Sr₂CdPSb in Cmc2₁ (using the Sr₂CdAsSb cell parameters) was studied in r2SCAN (remark: without LO-TO splitting), where its highest phonon wavenumber at q = 0 (without LO–TO splitting) equals 225 cm^-1.

GaSnSb in P3̄m1 (+3% uniaxial deformation along [11̄00], cell otherwise fixed) was studied in PBEsol (remark: without LO-TO splitting), where its highest phonon wavenumber at q = 0 (without LO–TO splitting) equals 232 cm^-1.

Pd₃Zn in Pm3̄m was studied in HSE12 (remark: without LO-TO splitting), where its highest phonon wavenumber at q = 0 (without LO–TO splitting) equals 219 cm^-1.

Within r2SCAN, MnPdNi₄ in F4̄3m (remark: doubtful; without LO-TO splitting) is found to have a highest phonon wavenumber at q = 0 (without LO–TO splitting) of 387 cm^-1.

Within rVV10, Ge₆SSeTe₄ in P3m1 (remark: without LO-TO splitting) is found to have a highest phonon wavenumber at q = 0 (without LO–TO splitting) of 215 cm^-1.

D03 Fe₃Ge (+2.4% uniaxial deformation along [111], cell otherwise fixed) was studied in HSE06 (remark: without LO-TO splitting), where its highest phonon wavenumber at q = 0 (without LO–TO splitting) equals 253 cm^-1.

Within r2SCAN, LaYInCd in F4̄3m (remark: without LO-TO splitting) is found to have a highest phonon wavenumber at q = 0 (without LO–TO splitting) of 127 cm^-1.

BaSi2 in P6/mmm was studied in r2SCAN (remark: without LO-TO splitting), where its highest phonon wavenumber at q = 0 (without LO–TO splitting) equals 428 cm^-1. In experiments on BaSi2 (orthorhombic, Pnma), the highest zone-centre phonon is 486 cm⁻¹ (film, Raman microscopy).

LuFCl₂ in C2/c was studied in PBEsol (remark: without LO-TO splitting), where its highest phonon wavenumber at q = 0 (without LO–TO splitting) equals 479 cm^-1.

Within PBEsol, Pb₅S₃Te₂ in C2/m (remark: without LO-TO splitting) is found to have a highest phonon wavenumber at q = 0 (without LO–TO splitting) of 194 cm^-1.

Within PET-OMat-S (machine-learned potential), Heusler ScCo₂Sn (at a pressure of 15 GPa) (remark: without LO-TO splitting) is found to have a highest phonon wavenumber at q = 0 (without LO–TO splitting) of 298 cm^-1.

Within LDA, GeBi₂Se₄ in R3̄m (remark: without LO-TO splitting) is found to have a highest phonon wavenumber at q = 0 (without LO–TO splitting) of 187 cm^-1.

NbNi3 in Pmmn (+1.6% biaxial strain in the (010) plane, other dimensions held) was studied in PET-OMat-S (machine-learned potential) (remark: without LO-TO splitting), where its highest phonon wavenumber at q = 0 (without LO–TO splitting) equals 242 cm^-1.

InGa₂Sb₂As in Imm2 was studied in PBEsol (remark: without LO-TO splitting), where its highest phonon wavenumber at q = 0 (without LO–TO splitting) equals 248 cm^-1.

Within GAM, Hg4SSe2Te in P-4m2 (on the lattice of Cd4SSe2Te) (remark: without LO-TO splitting) is found to have a highest phonon wavenumber at q = 0 (without LO–TO splitting) of 201 cm^-1.

Ti3Mn2Fe in P4/mmm was studied in r2SCAN (remark: doubtful; without LO-TO splitting), where its highest phonon wavenumber at q = 0 (without LO–TO splitting) equals 277 cm^-1.